First-principles data

Within r²SCAN, the (105) face of HoSc₄Mg₅ intermetallic (space group P4/mmm, #123) is found to have a surface energy of 1.0 J/m².
scandium nitride (Sc₂N) (space group R3̄m, #166) was studied in isotropic Eliashberg theory in r²SCAN, where its superconducting temperature by isotropic Eliashberg theory equals 0.4 K.
Within HSE06, on the structure from r²SCAN+U, NdFeO3 (space group Pnma) is found to have an electronic permittivity of 5.13. As measured, it has an electronic permittivity of 5.53 (orthorhombic perovskite, single crystal, along b, 300 K, IR reflectivity above phonon frequencies).
P1 Sb1 Sn1 Zn1 (space group I2₁2₁2₁, #24) was studied in r²SCAN+rVV10, where its net moment equals 0.0 μB per atom.